Compound & Space group & System & Method & Remark & Result & observed \\
\hline
Ge$_{2}$LuPd$_{2}$ & No. 139 & - & DFT (PBEsol) & - & atomic volume 17.5 Å3/atom & - \\
AgMo$_{2}$Ru & No. 99 & - & PET-OMAD-S (machine-learned potential) & - & minimum optical phonon frequency ω$_{min}$ at the Γ point (imaginary modes negative) 82.32 1/cm & - \\
BIn$_{3}$N$_{2}$P$_{2}$ & No. 115 & - & HSE06 hybrid DFT & - & minimum optical phonon frequency ω$_{min}$ at the Γ point (imaginary modes negative) 76.62 1/cm & - \\
AlFeO$_{2}$Sr$_{6}$ & No. 225 & -1.5% [111] uniaxial strain, lateral dimensions fixed & r2SCAN meta-GGA & doubtful & stress along the uniaxial loading direction (positive for tension) -1.367 GPa & - \\
Ga$_{2}$PtRu & No. 123 & - & PET-OMat-S (machine-learned potential) & - & minimum optical phonon frequency ω$_{min}$ at the Γ point (imaginary modes negative) 88.88 1/cm & - \\
In4NP3 & Cm & on the lattice of In4NAs3 & HSE06 hybrid DFT & - & theoretical energy band gap 0.00 eV & - \\
Heusler Co$_{2}$GeTi & - & (110) biaxial strain, ε$_{∥}$ = +2%, ε$_{⊥}$ = 0 & DFT (PBEsol) & - & magnetic moment per atom 0.50 Bohr magnetons per atom & unstrained Co2GeTi (L2_1 Heusler, Fm-3m): saturation moment per atom 0.485 μB (5 K, SQUID magnetometry) \\
BaO$_{6}$Ta$_{2}$ & No. 12 & - & HSE06 hybrid DFT & doubtful & hole effective mass (harmonic mean over directions) 1.264 m_0 & - \\
BeSe$_{2}$Te$_{3}$Zn$_{4}$ & No. 8 & - & r2SCAN+rVV10 & - & hole effective mass (harmonic mean over directions) 0.383 m_0 & - \\
AgI$_{2}$K$_{2}$ORb & No. 107 & - & r2SCAN meta-GGA & - & minimum optical phonon frequency ω$_{min}$ at the Γ point (imaginary modes negative) 19.72 1/cm; mean clamped-ion dielectric constant 3.127; polarization-averaged long-wavelength refractive index 1.768; birefringence Δn (n$_{e}$ − n$_{o}$) 0.100 & - \\
CdIn2S4 & P-42m & - & DFT-LDA & - & ΔH$_{f}$ -0.67 eV per atom & - \\
AuCuHfIn & No. 216 & fixed HfPdCuIn cell & MS1 & - & DOS within ~0.2 eV of E$_{F}$ 0.304 states/eV per atom; average Fermi velocity 7.594 10⁵ m/s & - \\
Sr2PtTeO6 & C2/m & - & r2SCAN meta-GGA & without LO-TO splitting & maximum zone-center phonon frequency (no LO-TO splitting) 729 1/cm & - \\
MgSe$_{4}$TeZn$_{4}$ & No. 44 & - & DFT (PBEsol) & - & minimum optical phonon frequency ω$_{min}$ at the Γ point (imaginary modes negative) 38.27 1/cm & - \\
SSe$_{5}$Sn$_{2}$Zr & No. 156 & - & r2SCAN+rVV10 & - & effective mass of electrons 0.44 m_0 & - \\
MoSi2-type AlAu$_{2}$ & - & +1% equibiaxial strain in (001) & r2SCAN meta-GGA & - & atomic volume 16.5 Å3/atom & - \\